Computed values

CoNi (R-3m, #166) | PBEsol | V/N: 10.4 Å³ per atom
InGa2 (I4/mmm, #139), (001) biaxial strain, ε = +1% | PBEsol (remark: doubtful: the k-mesh, or the interpolation on it, may be too coarse) | V/N: 20.8 Å³ per atom
RhPd (I41/amd, #141) | PBEsol | V/N: 14.1 Å³ per atom
Ag3AuCd2O8 (P-1, #2) | HSE06 | V/N: 12.5 Å³ per atom
ordered BaSn0.75Ge2.25 (Cm, #8), uniaxially strained by -0.8% along [001] | PET-OMat-S (machine-learned potential) | V/N: 27.1 Å³ per atom
Li4OBr2 (I4/mmm, #139), (110) biaxial strain, ε = -1% | revTPSS | V/N: 14.2 Å³ per atom
Zr2Al3 (Fdd2, #43), (001) biaxial strain, ε = -3% | r2SCAN | V/N: 17.8 Å³ per atom
Cr4Fe (I4/m) | MACE-MPA-0 (machine-learned potential) | V/N: 11.7 Å³ per atom
CsCl-type CoFe | SevenNet-l3i5 (machine-learned potential) | V/N: 11.5 Å³ per atom [experimental value: volume = 11.66 Å³/atom (diffraction)]
Hf4NiGaN2 (P-6m2) | r2SCAN | V/N: 14.7 Å³ per atom
Cu3Au-type Pt3In, uniaxially strained by -0.8% along [110] | OFR2 | V/N: 16.0 Å³ per atom [experimental value: unstrained Pt3In (Pm-3m): volume = 15.86 Å³/atom (diffraction)]
CdZn2Bi2 (P-3m1, #164) | PET-OMAD-S (machine-learned potential) | V/N: 25.2 Å³ per atom
AgAlGeS4 (I-4, #82), uniaxially strained by -1% along [001] | PET-OMAD-S+D3(BJ) (machine-learned potential) | V/N: 20.7 Å³ per atom
kesterite-type copper zinc tin selenide, (110) biaxial strain, ε = +1.5% | r2SCAN | V/N: 23.5 Å³ per atom [experimental value: unstrained Cu2ZnSnSe4 (I-42m): volume = 22.93 Å³/atom (diffraction)]
SbSe2 (C2/m), +2% biaxial strain in the (001) plane | HSE06+D3 | V/N: 28.0 Å³ per atom
Nb2W4Mo3 (P-3m1, #164) | r2SCAN | V/N: 16.2 Å³ per atom
CdHg3Mg4S2Se6 (Cm, #8), uniaxially strained by +1% along [010] | PBEsol | V/N: 26.6 Å³ per atom
Cs2NaNF6 (Fm-3m, #225) | LDA | V/N: 14.4 Å³ per atom
ZrTiPd2Si2 (P-4m2, #115), 67% unlike-species pairs, P-4m2 ordering | PET-OMat-S (machine-learned potential) | V/N: 18.4 Å³ per atom
Sr2HfTiO6 (P4/mmm, #123), pressure: 5 GPa | MACE-MPA-0 (machine-learned potential) | V/N: 12.9 Å³ per atom
SnHg4SeTe4 (Imm2, #44) | r²SCAN+rVV10 | V/N: 35.3 Å³ per atom
WTiS2Se2 (P-6m2, #187), (0001) biaxial strain, ε = -1.2% | GFN1-xTB (tight binding) (remark: doubtful: it relaxed to a cell whose proportions differ from the given one's by over 8%) | V/N: 17.3 Å³ per atom
Zn4O3S (I-42m, #121) | r2SCAN | V/N: 13.5 Å³ per atom
Cu4FeSi2S7 (C2, #5) | MACE-MPA-0 (machine-learned potential) (remark: not the ground state) | V/N: 18.1 Å³ per atom